DFT results

GST124 (GeSb$_2$Te$_4$) (space group R3m)
functional: DFT-LDA
lowest optical phonon frequency at Γ (imaginary shown as negative): 39.34 cm^-1

PdRuTi$_4$ (space group P4/mmm), under biaxial strain of -2% in the (001) plane
functional: PET-MAD-S 1.6 (machine-learned potential)
lowest optical phonon frequency at Γ (imaginary shown as negative): 92.88 cm^-1

MoNb$_2$HfO$_6$ (space group R3)
functional: r2SCAN meta-GGA
lowest optical phonon frequency at Γ (imaginary shown as negative): 64.96 cm^-1

Ge$_3$Ga$_3$Sb$_3$SeS$_2$ (space group P31m)
functional: r2SCAN+D3(BJ)
lowest optical phonon frequency at Γ (imaginary shown as negative): 56.24 cm^-1

In$_3$AuCo (space group P3m1)
functional: MACE-MPA-0 (machine-learned potential)
lowest optical phonon frequency at Γ (imaginary shown as negative): 65.65 cm^-1

PbCd$_2$S$_2$Te (space group I$\bar{4}$m2)
functional: DFT (PBEsol)
lowest optical phonon frequency at Γ (imaginary shown as negative): 11.95 cm^-1

BaCuZnAl (space group R3m)
functional: r2SCAN meta-GGA
lowest optical phonon frequency at Γ (imaginary shown as negative): 61.20 cm^-1

Ga2Al2As3Sb (space group Cmm2), +1% uniaxial strain along [010]
functional: r2SCAN meta-GGA
lowest optical phonon frequency at Γ (imaginary shown as negative): 73.57 cm^-1

2H-tin(IV) sulfide
functional: rev-vdW-DF2
lowest optical phonon frequency at Γ (imaginary shown as negative): 196.4 cm^-1
directionally averaged lattice thermal conductivity κ$_L$ at 300 K: 9.421 W m-1 K-1
κ$_L$ (⊥ c, 300 K): 12.98 W m-1 K-1
c-axis κ$_{lat}$ at 300 K: 2.306 W m-1 K-1
orientation-averaged phonon thermal conductivity at 300 K for isotopically pure material: 9.604 W m-1 K-1
observed: SnS2 (P-3m1): thermal conductivity 3.45 W/(m K) (nanostructure, 16 nm, in the basal plane, 295 K, microfabricated thermoelectric measurement platform)

beryllium telluride (BeTe) (space group P4$_2$/mnm), uniaxial [110] strain of -2%
functional: DFT (PBEsol)
lowest optical phonon frequency at Γ (imaginary shown as negative): 18.13 cm^-1
mean electronic dielectric constant ε$_∞$: 7.176
mean long-wavelength refractive index: 2.679
observed: unstrained BeTe (F-43m): electronic permittivity 6.9, refractive index 2.65 (at 589 nm)

RhLa$_2$ (space group Fm$\bar{3}$m)
functional: PET-OMat-S (machine-learned potential)
lowest optical phonon frequency at Γ (imaginary shown as negative): 77.05 cm^-1

Bi$_2$Ba$_2$O$_2$Te$_3$ (space group C2/m), same cell size and shape as Ba$_2$Bi$_2$O$_2$Se$_3$
functional: DFT (PBEsol)
lowest optical phonon frequency at Γ (imaginary shown as negative): 57.89 cm^-1